Calculated properties

Formula & Symmetry & System & Functional & Remark & Result & lab value \\
\hline
Mg₂ZnCdSeTe₃ & No. 6 & - & rSCAN & - & hole mass (harmonic mean over directions) 0.431 m_e & - \\
GaAlSb₂ & No. 186 & - & r2SCAN+D3(BJ) & doubtful & density of states within about 0.2 eV of the Fermi level 0.235 states/eV per atom & - \\
FrCrTe2 & R-3m & - & DFT (PBEsol) & without LO-TO splitting & highest zone-center phonon frequency 214 cm⁻¹ & - \\
HfPdAg & No. 107 & +1% uniaxial deformation along [110] & optPBE-vdW & - & volume 18.1 Å³ per atom & - \\
Tl₄MnSnF₁₂ & No. 166 & (0001) biaxial strain, ε = -0.5% & r2SCAN meta-GGA & - & lattice constant a 6.020 Å; lattice constant c 29.77 Å; density 6.501 g/cm³; mean distance to the nearest neighbour 2.143 Å; shortest distance from Tl to its first shell of neighbours 2.989 Å; longest distance from Tl to its first shell of neighbours 3.097 Å & - \\
Cs2CrF4 & I4/mmm & - & HSE06 hybrid DFT & not the ground state & density 4.611 g/cm³; mean distance to the nearest neighbour 2.350 Å; lattice constant a 4.446 Å; lattice constant c 14.35 Å; mean distance from the Cr site to its 6 nearest neighbours 2.141 Å & - \\
Ta₆Pd₇ & No. 166 & - & N12 & - & formation energy -0.11 eV per atom & - \\
Ag3AsS4 & Pmn21 & - & HSE06 hybrid DFT & - & volume 23.0 Å³ per atom & volume = 22.33 Å³/atom (diffraction) \\
AgCu2GaS4 & Pmn21 & -3% uniaxial strain along [001], other dimensions held & BLYP & - & density of states within about 0.4 eV of the Fermi level 0.652 states/eV per atom & - \\
CsCuC₂ & No. 123 & - & r2SCAN meta-GGA & - & median energy of the optical transitions 4.733 eV & - \\
Pt2Tl3 & P-3m1 & - & AM05 & - & elastic constant C33 182.5 GPa; elastic constant C44 31.48 GPa; Poisson's ratio (Hill average) 0.376; longitudinal speed of sound in a polycrystal 2.937 km/s; transverse speed of sound in a polycrystal 1.308 km/s; elastic Debye temperature 157.1 K & - \\
LaPtPd2Ga2 & Cmmm & -2.4% biaxial strain in the (010) plane & mBEEF & - & density of states within about 0.2 eV of the Fermi level 0.459 states/eV per atom & - \\
Cu2ZnZrSe4 & Aem2 & - & PET-OMat-S (machine-learned potential) & - & transverse speed of sound in a polycrystal 1.522 km/s; elastic Debye temperature 178.3 K & - \\
Zn2SnSiP4 & I-4 & - & r2SCAN meta-GGA & - & hole mass (harmonic mean over directions) 0.256 m_e; shear modulus (Hill average) 50.11 GPa; Young's modulus (Hill average) 125.0 GPa; elastic constant C11 128.3 GPa; elastic constant C12 57.37 GPa & - \\
Ge2Sn2S3Te & Cm & - & DFT (PBEsol) & - & volume 23.4 Å³ per atom & - \\
Ga₃BN₃P & No. 8 & P = 6 GPa & BEEF-vdW & - & volume 11.8 Å³ per atom & - \\
Pd₉AgBi₂ & No. 123 & - & HSE06 hybrid DFT & - & volume 16.6 Å³ per atom & - \\
PtPd & Pmmn & - & r2SCAN meta-GGA & - & density of states within about 0.2 eV of the Fermi level 1.879 states/eV per atom; mean Fermi velocity 2.709 10⁵ m/s; shear modulus (Hill average) 52.86 GPa; Young's modulus (Hill average) 147.3 GPa; Poisson's ratio (Hill average) 0.393; longitudinal speed of sound in a polycrystal 4.256 km/s & - \\
Pt₁₆BiSb & No. 12 & - & DFT (PBEsol) & - & bulk modulus 245 GPa & - \\
Rb₂TeCl₄Br₂ & No. 139 & - & PET-MAD-S 1.6 (machine-learned potential) & - & formation energy -1.44 eV per atom & - \\
U2Ni3Al & P63/mmc & +2.4% uniaxial strain along [11-20] & r2SCAN meta-GGA & - & density of states within about 0.4 eV of the Fermi level 1.158 states/eV per atom; spin polarisation near the Fermi level 15.11 %; largest spin moment on one atom 1.340 μB & - \\
Ba₂Ca₄TiO₈ & No. 139 & - & rigid-ion Morse (force field) & - & shear modulus (Hill average) 39.42 GPa; Young's modulus (Hill average) 101.3 GPa; elastic constant C11 162.7 GPa; elastic constant C12 52.16 GPa; elastic constant C13 30.53 GPa; elastic constant C33 155.7 GPa & - \\
NbI₅ & No. 2 & P = 2 GPa & rev-vdW-DF2 & doubtful & mean electron effective mass 1.36 electron masses & - \\
TiFeNiZn & F-43m & - & DFT (PBEsol) & - & density of states within about 0.2 eV of the Fermi level 0.305 states/eV per atom; mean Fermi velocity 2.810 10⁵ m/s; shear modulus (Hill average) 85.65 GPa; Young's modulus (Hill average) 223.9 GPa; elastic constant C11 271.4 GPa; elastic constant C12 154.4 GPa & - \\
PuOI & No. 129 & - & r2SCAN+D3(BJ) & - & volume 24.4 Å³ per atom & volume = 24.97 Å³/atom (diffraction) \\
TaNb6Co6 & R-3m & +0.75% biaxial strain in the (10-10) plane & r2SCAN meta-GGA & - & lattice constant c 26.02 Å; density 9.807 g/cm³; mean distance to the nearest neighbour 2.536 Å; shortest distance from Ta to its first shell of neighbours 2.511 Å; longest distance from Ta to its first shell of neighbours 2.515 Å; strain normal to the (10-10) plane -0.533 % & - \\
ScGa₃Al₃N₇ & No. 8 & -3% uniaxial deformation along [010] & HSE06 hybrid DFT & - & calculated band gap 3.91 eV & - \\
LiNbRuGe & No. 216 & - & HSE06 hybrid DFT & - & volume 13.9 Å³ per atom & - \\
NbPt & No. 51 & - & DFT-LDA & - & density of states within about 0.2 eV of the Fermi level 0.859 states/eV per atom; mean Fermi velocity 4.049 10⁵ m/s & - \\
Ca₂GaNbO₆ & No. 87 & - & DFT (PBEsol) & doubtful: two programs disagree under PBEsol & hole mass (harmonic mean over directions) 2.134 m_e & - \\
Ag₂HgSnSe₃Te & No. 8 & - & HSE12 & - & volume 29.5 Å³ per atom & - \\
NiPt₃Si₈ & No. 221 & (110) biaxial strain, ε = +2.4% & PET-OMAD-S (machine-learned potential) & - & energy relative to the unstrained cell 7.181 meV/atom; mean in-plane stress, positive in tension 3.439 GPa & - \\